{"formula": "Ge2Si3Sn", "sg": "#119", "case": "+2.4% strain applied along the [001] axis", "xc": "PBEsol on HSE06 bands + SOC", "remark": "doubtful", "electron mobility (directional average, 300 K) [cm²/(V s)]": 668.9, "electron mobility along the stress direction at 300 K [cm²/(V s)]": 918.6, "average electron mobility perpendicular to the stress at 300 K [cm²/(V s)]": 544.1, "hole mobility μh at 300 K (averaged over directions) [cm²/(V s)]": 4537, "μh along the stress axis at 300 K [cm²/(V s)]": 4345, "mean transverse hole mobility μh (⊥ loading axis, T = 300 K) [cm²/(V s)]": 4634}
{"formula": "ordered Sn0.25Si0.25Ge0.5", "sg": "#115", "case": "at 0.5 gigapascals", "xc": "PBEsol on HSE06 bands + SOC", "electron mobility (directional average, 300 K) [cm²/(V s)]": 3206, "μn (⊥ c, T = 300 K) [cm²/(V s)]": 2910, "c-axis electron mobility at 300 K [cm²/(V s)]": 3799, "hole mobility μh at 300 K (averaged over directions) [cm²/(V s)]": 3214, "300 K ab-plane hole mobility μh [cm²/(V s)]": 3385}
{"formula": "strontium telluride", "sg": "#194", "case": "-2.4% strain applied along the [11-20] axis", "xc": "PBEsol on HSE06 bands + SOC", "electron mobility (directional average, 300 K) [cm²/(V s)]": 51.68, "electron mobility along the stress direction at 300 K [cm²/(V s)]": 46.18, "average electron mobility perpendicular to the stress at 300 K [cm²/(V s)]": 54.43, "hole mobility μh at 300 K (averaged over directions) [cm²/(V s)]": 65.39, "μh along the stress axis at 300 K [cm²/(V s)]": 89.31, "mean transverse hole mobility μh (⊥ loading axis, T = 300 K) [cm²/(V s)]": 53.44}
{"formula": "Sc2InAlN4", "sg": "C2/m", "xc": "PBEsol on HSE06 bands + SOC", "electron mobility (directional average, 300 K) [cm²/(V s)]": 144.8, "electron mobility along the stress direction at 300 K [cm²/(V s)]": 131.3, "average electron mobility perpendicular to the stress at 300 K [cm²/(V s)]": 151.6, "μh along the stress axis at 300 K [cm²/(V s)]": 152.1}
{"formula": "Al2As2GaP", "sg": "#119", "xc": "PBEsol on HSE06 bands + SOC", "electron mobility (directional average, 300 K) [cm²/(V s)]": 382.9, "μn (⊥ c, T = 300 K) [cm²/(V s)]": 346.6, "c-axis electron mobility at 300 K [cm²/(V s)]": 455.6, "hole mobility μh at 300 K (averaged over directions) [cm²/(V s)]": 253.9, "300 K ab-plane hole mobility μh [cm²/(V s)]": 275.1, "c-axis hole mobility at 300 K [cm²/(V s)]": 211.7}
{"formula": "B2PSb", "sg": "#160", "case": "+1.5% equibiaxial strain in (11-20)", "xc": "PBEsol on HSE06 bands + SOC", "electron mobility (directional average, 300 K) [cm²/(V s)]": 681.5, "mean electron mobility in the plane of strain at 300 K [cm²/(V s)]": 755.6, "electron mobility perpendicular to the strained plane at 300 K [cm²/(V s)]": 533.4}
{"formula": "sphalerite (zinc sulphide)", "xc": "PBEsol on HSE06 bands + SOC", "electron mobility (directional average, 300 K) [cm²/(V s)]": 438.2, "mean electron mobility in the plane of strain at 300 K [cm²/(V s)]": 438.2, "electron mobility perpendicular to the strained plane at 300 K [cm²/(V s)]": 438.2, "hole mobility μh at 300 K (averaged over directions) [cm²/(V s)]": 44.20, "average hole mobility in the strained plane at 300 K [cm²/(V s)]": 44.20, "μh (300 K, perpendicular to the strained plane) [cm²/(V s)]": 44.20, "expt.": "electron mobility = 180 cm²/(V s) (sphalerite, 298 K), hole mobility = 0.001 m²/(V s), or 10 cm²/(V s) (cubic, 298 K)"}
{"formula": "AlGa2InP4", "sg": "#111", "xc": "PBEsol on HSE06 bands + SOC", "electron mobility (directional average, 300 K) [cm²/(V s)]": 321.0, "μn (⊥ c, T = 300 K) [cm²/(V s)]": 353.0, "c-axis electron mobility at 300 K [cm²/(V s)]": 257.1, "mean electron mobility in the plane of strain at 300 K [cm²/(V s)]": 353.0, "electron mobility perpendicular to the strained plane at 300 K [cm²/(V s)]": 257.1, "hole mobility μh at 300 K (averaged over directions) [cm²/(V s)]": 165.4}
{"formula": "chalcopyrite ZnSiP2", "sg": "I-42d", "case": "+2% biaxial strain in the (100) plane", "xc": "PBEsol on HSE06 bands + SOC", "electron mobility (directional average, 300 K) [cm²/(V s)]": 580.3, "mean electron mobility in the plane of strain at 300 K [cm²/(V s)]": 724.9, "electron mobility perpendicular to the strained plane at 300 K [cm²/(V s)]": 291.0, "expt.": "unstrained ZnSiP2 (chalcopyrite, I-42d): electron mobility = 100 cm²/(V s)"}
{"formula": "KLi2Sb", "sg": "R3m", "xc": "PBEsol on HSE06 bands + SOC", "remark": "doubtful", "electron mobility (directional average, 300 K) [cm²/(V s)]": 149.6, "μn (⊥ c, T = 300 K) [cm²/(V s)]": 128.4, "c-axis electron mobility at 300 K [cm²/(V s)]": 192.0, "hole mobility μh at 300 K (averaged over directions) [cm²/(V s)]": 42.84, "300 K ab-plane hole mobility μh [cm²/(V s)]": 63.04, "c-axis hole mobility at 300 K [cm²/(V s)]": 2.452}
{"formula": "InO2Rb", "sg": "#166", "case": "+1.5% strain applied along the [0001] axis", "xc": "PBEsol on HSE06 bands + SOC", "electron mobility (directional average, 300 K) [cm²/(V s)]": 141.3, "electron mobility along the stress direction at 300 K [cm²/(V s)]": 109.3, "average electron mobility perpendicular to the stress at 300 K [cm²/(V s)]": 157.3}
{"formula": "calcium sulfide", "sg": "#194", "case": "-0.5% strain applied along the [11-20] axis", "xc": "PBEsol on HSE06 bands + SOC", "electron mobility (directional average, 300 K) [cm²/(V s)]": 52.17, "electron mobility along the stress direction at 300 K [cm²/(V s)]": 53.30, "average electron mobility perpendicular to the stress at 300 K [cm²/(V s)]": 51.60}
{"formula": "cubic gallium arsenide", "case": "sheared by +2.25% between the [110] and [001] axes", "xc": "PBEsol on HSE06 bands + SOC", "electron mobility (directional average, 300 K) [cm²/(V s)]": 9423, "hole mobility μh at 300 K (averaged over directions) [cm²/(V s)]": 677.3, "expt.": "unstrained GaAs (F-43m): hole mobility = 400 cm²/(V s) (300 K, handbook's upper value for pure samples); unstrained GaAs (cubic, F-43m): electron mobility = 8500 cm²/(V s) (300 K)"}
{"formula": "S4SnTi", "sg": "#164", "xc": "PBEsol on HSE06 bands + SOC", "remark": "doubtful", "electron mobility (directional average, 300 K) [cm²/(V s)]": 16.00, "μn (⊥ c, T = 300 K) [cm²/(V s)]": 21.76, "c-axis electron mobility at 300 K [cm²/(V s)]": 4.491, "mean electron mobility in the plane of strain at 300 K [cm²/(V s)]": 21.76, "electron mobility perpendicular to the strained plane at 300 K [cm²/(V s)]": 4.491, "hole mobility μh at 300 K (averaged over directions) [cm²/(V s)]": 43.95}
{"formula": "Ge5Si", "sg": "#156", "case": "+1.6% strain applied along the [0001] axis", "xc": "PBEsol on HSE06 bands + SOC", "remark": "doubtful", "electron mobility (directional average, 300 K) [cm²/(V s)]": 3157, "electron mobility along the stress direction at 300 K [cm²/(V s)]": 4094, "average electron mobility perpendicular to the stress at 300 K [cm²/(V s)]": 2689, "hole mobility μh at 300 K (averaged over directions) [cm²/(V s)]": 5341, "μh along the stress axis at 300 K [cm²/(V s)]": 1215, "mean transverse hole mobility μh (⊥ loading axis, T = 300 K) [cm²/(V s)]": 7404}
{"formula": "LiScSe2", "sg": "P-3m1", "xc": "PBEsol on HSE06 bands + SOC", "electron mobility (directional average, 300 K) [cm²/(V s)]": 40.88, "μn (⊥ c, T = 300 K) [cm²/(V s)]": 48.53, "c-axis electron mobility at 300 K [cm²/(V s)]": 25.58, "hole mobility μh at 300 K (averaged over directions) [cm²/(V s)]": 71.25, "300 K ab-plane hole mobility μh [cm²/(V s)]": 100.1, "c-axis hole mobility at 300 K [cm²/(V s)]": 13.54}